{"formula": "CuLiMgS4Sn", "sg": "I-4", "case": "biaxially strained by +3% in the (001) plane", "xc": "SevenNet-l3i5 (machine-learned potential)", "remark": "without LO-TO splitting", "highest Γ-point phonon frequency [cm^-1]": 344}
{"formula": "Pt4Ni6LiAu", "sg": "I4/mmm", "xc": "r2SCAN", "remark": "doubtful; without LO-TO splitting", "highest Γ-point phonon frequency [cm^-1]": 390}
{"formula": "α-MgO4S", "case": "under an applied pressure of 2.5 GPa", "xc": "PET-OMAD-S (machine-learned potential)", "remark": "without LO-TO splitting", "highest Γ-point phonon frequency [cm^-1]": 1255, "experiment": "MgO4S (Pnma) at ambient pressure: highest zone-centre phonon 1256 cm⁻¹ (powder, Raman spectroscopy)"}
{"formula": "wurtzite CdS", "sg": "P63mc", "case": "+1% strain applied along the [0001] axis", "xc": "PBEsol", "remark": "without LO-TO splitting", "highest Γ-point phonon frequency [cm^-1]": 293, "experiment": "CdS (F-43m): highest zone-centre phonon 246 cm⁻¹ (film, 4.1 nm, 100 K, in situ resonant Raman)"}
{"formula": "MgV5", "sg": "Cmmm", "case": "same cell size and shape as V5Al", "xc": "PET-MAD-S 1.6 (machine-learned potential)", "remark": "without LO-TO splitting", "highest Γ-point phonon frequency [cm^-1]": 411}
{"formula": "Mg2OS", "sg": "Pmmn", "case": "under an applied pressure of 6 GPa", "xc": "PBEsol", "remark": "without LO-TO splitting", "highest Γ-point phonon frequency [cm^-1]": 649}
{"formula": "K2VCl3F", "sg": "Immm", "xc": "HSE06", "remark": "not the ground state; without LO-TO splitting", "highest Γ-point phonon frequency [cm^-1]": 400}
{"formula": "ordered Ga0.625Al0.375P", "sg": "P3m1", "xc": "GFN1-xTB (tight binding)", "remark": "without LO-TO splitting", "highest Γ-point phonon frequency [cm^-1]": 399}
{"formula": "HfSiO4", "sg": "I41/amd", "case": "+1% biaxial strain in the (110) plane", "xc": "r2SCAN", "remark": "without LO-TO splitting", "highest Γ-point phonon frequency [cm^-1]": 1011, "experiment": "unstrained HfSiO4 (I41/amd): highest zone-centre phonon 1022 cm⁻¹ (powder, Raman spectroscopy)"}
{"formula": "AlGa5P4Sb2", "sg": "Pmm2", "case": "biaxially strained by -1.5% in the (001) plane", "xc": "PBEsol", "remark": "without LO-TO splitting", "highest Γ-point phonon frequency [cm^-1]": 419}
{"formula": "ordered Hf0.5Zr0.5O2", "sg": "I-4m2", "case": "biaxially strained by -0.75% in the (001) plane", "xc": "PBEsol", "remark": "without LO-TO splitting", "highest Γ-point phonon frequency [cm^-1]": 656}
{"formula": "Au2HgGeTe4", "sg": "I-42m", "xc": "PET-MAD-S 1.6 (machine-learned potential)", "remark": "without LO-TO splitting", "highest Γ-point phonon frequency [cm^-1]": 201}
{"formula": "AsGa3InN3", "sg": "P3m1", "xc": "PBEsol", "remark": "without LO-TO splitting", "highest Γ-point phonon frequency [cm^-1]": 618}
{"formula": "CN", "sg": "Pnnm", "case": "-1.5% biaxial strain in the (010) plane", "xc": "PBEsol", "remark": "without LO-TO splitting", "highest Γ-point phonon frequency [cm^-1]": 1378, "experiment": "unstrained CN (Pbca): highest zone-centre phonon 2340 cm⁻¹ (20 K, Raman spectroscopy)"}
{"formula": "TiMoGe2Si2", "sg": "Amm2", "xc": "PBEsol", "remark": "without LO-TO splitting", "highest Γ-point phonon frequency [cm^-1]": 339}
{"formula": "OsTi3", "sg": "Immm", "xc": "r2SCAN", "remark": "without LO-TO splitting", "highest Γ-point phonon frequency [cm^-1]": 285}
{"formula": "CdHfTa", "sg": "P4/nmm", "xc": "PBEsol", "remark": "without LO-TO splitting", "highest Γ-point phonon frequency [cm^-1]": 173}
{"formula": "NaSSe2Tl", "sg": "Cm", "xc": "PBEsol", "remark": "without LO-TO splitting", "highest Γ-point phonon frequency [cm^-1]": 313}
{"formula": "Ba10CaLa", "sg": "I4/mmm", "case": "biaxially strained by +2% in the (100) plane", "xc": "MACE-MPA-0 (machine-learned potential)", "remark": "without LO-TO splitting", "highest Γ-point phonon frequency [cm^-1]": 110}
{"formula": "Lu2S3", "sg": "Fddd", "case": "same cell size and shape as Y2S3", "xc": "PBEsol", "remark": "without LO-TO splitting", "highest Γ-point phonon frequency [cm^-1]": 296, "experiment": "Lu2S3 (R-3c): highest zone-centre phonon 312 cm⁻¹ (doped, highest Raman peak)"}
{"formula": "Ag2Al3Sr", "sg": "P6/mmm", "case": "same cell size and shape as SrPd2Al3", "xc": "r2SCAN", "remark": "without LO-TO splitting", "highest Γ-point phonon frequency [cm^-1]": 371}
{"formula": "SZn", "sg": "R3m", "xc": "HSE06", "remark": "without LO-TO splitting", "highest Γ-point phonon frequency [cm^-1]": 339, "experiment": "SZn (F-43m): highest zone-centre phonon 277 cm⁻¹ (Raman scattering at room temperature)"}
{"formula": "Ag2In3Ir", "sg": "P2/m", "xc": "HSE06", "remark": "without LO-TO splitting", "highest Γ-point phonon frequency [cm^-1]": 182}
{"formula": "AuLuSSe", "sg": "R-3m", "xc": "PET-OMAD-S (machine-learned potential)", "remark": "without LO-TO splitting", "highest Γ-point phonon frequency [cm^-1]": 279}